Computed values

Crystal, Space group, Case, Method, Remark, Result, experiment
marcasite-type osmium dinitride, -, -, DFT (PBEsol), -, density of states within about 0.2 eV of the Fermi level 0.289 states/eV per atom, -
Li2ZnCl4, P-42m, -, SG4, -, volume 23 Å³/atom, Li2ZnCl4 (Fd-3m): volume 19.77 Å³/atom (diffraction)
CaMg2AsBi, P3m1, -, DFT (PBEsol), -, lowest optical phonon at the zone centre (negative if imaginary) 81.20 cm⁻¹, -
Zr₅Mo, C2/m, +1.2% biaxial strain in the (001) plane, PET-OMat-S (machine-learned potential), -, "energy relative to the unstrained cell 2.251 meV/atom; mean in-plane stress, positive in tension 1.361 GPa", -
Au₂BrI, P4̄2₁m, +0.5% uniaxial strain along [110], rVV10, without LO-TO splitting, top optical phonon 213 cm-1, -
KCuAl2Se4, I-4, -, hybrid DFT (HSE06), -, calculated band gap 2.1 eV, -
Al₄P₂AsSb, R3m, -, PET-OMat-S (machine-learned potential), -, volume 24 Å³/atom, -
Zr₂Au, I4/mcm, -, DFT (PBEsol), -, volume 21 Å³/atom, Zr2Au (I4/mmm): volume 20.52 Å³/atom (diffraction)